{"formula": "EuSc₂O₄I", "sg": "P4/mmm, no. 123", "xc": "MACE-MPA-0 (machine-learned potential)", "elastic constant C11 [GPa]": 171.2, "elastic constant C12 [GPa]": 67.89, "elastic constant C13 [GPa]": 14.94, "elastic constant C33 [GPa]": 83.62, "elastic constant C44 [GPa]": -10.89}
{"formula": "hafnium zirconium silicide HfZrSi", "sg": "P6₃/mmc, no. 194", "xc": "DFT-PBEsol", "resistivity times mean free path, ρλ (in the basal plane) [10⁻¹⁶ Ω m²]": 45.01, "resistivity times mean free path, ρλ (along c) [10⁻¹⁶ Ω m²]": 15.49, "Poisson's ratio (Hill average)": 0.275, "longitudinal speed of sound in a polycrystal [km/s]": 5.088, "transverse speed of sound in a polycrystal [km/s]": 2.836, "elastic Debye temperature [K]": 358.1}
{"formula": "PbHfO3", "sg": "R3m", "xc": "DFT (LDA)", "volume [Å³ per atom]": 13.8, "expt.": "PbHfO3 (Pbam): volume = 14.10 Å³/atom (100 K, diffraction)"}
{"formula": "SbNTe", "sg": "P2₁/c, no. 14", "xc": "sX-LDA", "remark": "doubtful: the cell isn't fully relaxed", "calculated band gap [eV]": 0.90}
{"formula": "HfVSi₂O₇", "sg": "C2, no. 5", "xc": "DFT-PBEsol", "volume [Å³ per atom]": 11.5}
{"formula": "intermetallic Ta₅Mo", "sg": "P4/mmm, no. 123", "xc": "DFT-PBEsol", "volume [Å³ per atom]": 17.2}
{"formula": "3R-ScCuO₂", "case": "biaxially strained by +1% in the (11-20) plane", "xc": "DFT-PBEsol", "calculated band gap [eV]": 2.14, "expt.": "unstrained ScCuO2 (3-layer polytype, R-3m): optical gap = 3.88 eV (powder, UV-vis absorption spectra)"}
{"formula": "chalcostibite CuSbS2", "sg": "Pnma", "case": "-0.5% uniaxial strain along [001]", "xc": "PET-OMat-S (machine-learned potential)", "energy relative to the unstrained cell [meV/atom]": 0.092, "uniaxial stress, positive in tension [GPa]": -0.274}
{"formula": "Cs₂HgGeCl₆", "sg": "Fm-3m, no. 225", "xc": "DFT-HSE06", "lowest optical phonon at the zone centre (negative if imaginary) [cm⁻¹]": 38.06}
{"formula": "lanthanum tantalum oxide La₃TaO₇", "sg": "C222₁, no. 20", "xc": "GW (G₀W₀@PBEsol)", "calculated band gap [eV]": 5.31, "expt.": "La3TaO7 (orthorhombic weberite, Cmcm): band gap = 4.6 eV"}
{"formula": "Fe2CoPtNi2", "sg": "P4mm", "case": "-1.6% biaxial strain in the (110) plane", "xc": "DFT-PBEsol", "volume [Å³ per atom]": 11.5}
{"formula": "intermetallic YHgGa₂Al", "sg": "F222, no. 22", "xc": "vdW-DF3-opt2", "density of states within about 0.4 eV of the Fermi level [states/eV per atom]": 0.377}